Calculated properties

## corundum-type In2O3 (R-3c), (0001) surface, 9.7 Å film
r2SCAN+D4 results
E_vac − E_CBM: 4.81 eV
experimental value: In2O3 (Ia-3): electron affinity = 4.5 eV

## CuLiS₂ (Pnnm), (100) slab, 11.7 Å film
PBE+D3(BJ) results
remark: doubtful: it includes the strain energy of another functional's geometry
γ_surf: 0.57 J/m²

## Cu3In2AlO6 (C2/m), (100) surface, 7.0 Å film
GGA-PBEsol results
E_vac − E_CBM: 5.49 eV

## silica (SiO₂) (I4₁/amd)
r²SCAN results
theoretical min. direct gap: 7.941 eV
experimental value: SiO2 (P42/mnm): optical gap = 8.75 eV (single crystal, 290 K, optical absorption threshold)

## zincblende indium antimonide
GGA-PBE results
remark: doubtful
polycrystalline longitudinal elastic wave velocity vl: 3.253 km/s
S-wave velocity of the polycrystalline material: 1.662 km/s
θD from elastic constants: 166.4 K
experimental value: longitudinal speed of sound = 3.8 km/s, transverse speed of sound = 1.91 km/s (293 K), Debye temperature = 202 K

## AlIn₂As₂Sb (P3m1), substitutional Si impurity at the Al site, 1 in 4
GGA-PBEsol results
substitutional energy: 1.43 eV

## FeSi-type RuGe, (001) slab, 9.7 Å film
GGA-PBE results
E_vac − EF: 4.56 eV

## ordered Ta₀.₅Nb₀.₅P (Cm)
r²SCAN results
formation energy from the elements: -1.06 eV/atom

## cobalt aluminate spinel, substitutional Zn impurity at the Co site, 1 in 4
vdW-DF results
M_tot per cell: 3 Bohr magnetons
maximum local spin moment: 2.591 Bohr magnetons

## Al₂CuAgO₄ (P6̄m2)
PBE+D4 results
CBM effective mass: 0.65 m0

## YScAlN3 (Pmmm)
GGA-PBE results
formation energy from the elements: -1.40 eV/atom

## In4SbAs3 (P-43m)
r²SCAN results
V/N: 30.2 Å3/atom

## SnPtS2Se2 (P2/m)
PBE+D3(BJ) results
V/N: 21.6 Å3/atom

## wurtzite zinc telluride (P6₃mc), (112̄0) slab, 8.5 Å film
HSE06@PBE results
theoretical min. direct gap: 3.092 eV
experimental value: ZnTe (P63mc): optical gap = 3.13 eV (nanostructure, 1.5 nm, (11-20) face, UV-Vis absorption)

## ordered InSe₀.₅S₀.₅ (P3̄m1), sheet, 1 layer
PBE+D3 results
theoretical min. direct gap: 1.848 eV

## zincblende boron arsenide, (110) slab, 6.8 Å film
PBE0@PBE results
valence band maximum below the vacuum level: 5.98 eV

## delta′-NbN (P63/mmc), (10-10) surface, 12.8 Å film
r²SCAN results
E_vac − EF: 3.65 eV
experimental value: NbN (phase not stated): work function = 3.92 eV

## Ta2O5 (Cmmm), (100) surface, 3.9 Å film
GGA-PBEsol results
remark: doubtful: it includes the strain energy of another functional's geometry
γ_surf: 0.64 J/m²

## InAlS₃ (R3c)
r2SCAN+rVV10 results
V/N: 19.3 Å3/atom

## 3R-indium monoselenide, sheet, 2 layers
HSE06 results
E_vac − E_CBM: 4.30 eV
experimental value: InSe (layered, R3m): electron affinity = 4.45 eV (few layers)

## ordered Zr₀.₅Ti₀.₅C (R3̄m), (112̄0) slab, 4.8 Å film
r²SCAN results
remark: doubtful: it includes the strain energy of another functional's geometry
γ_surf: 3.59 J/m²

## magnesium zirconate (MgZrO₃) (R3c), (112̄0) slab, 8.0 Å film
GGA-PBEsol results
valence band maximum below the vacuum level: 6.39 eV

## Ga₄In₂PAs₅ (Pmm2), substitutional Al impurity at the Ga site (next to 3 As and 1 P), 1 in 8
GGA-PBE results
remark: doubtful: it includes the strain energy of another functional's geometry
substitutional energy: -0.35 eV

## NiBaS₂ (P4/nmm), (100) slab, 10.8 Å film
GGA-PBEsol results
avg. NN distance rNN: 2.442 Å
slab thickness d between the centres of the outermost atoms: 8.874 Å
minimum nearest-neighbour distance: 2.176 Å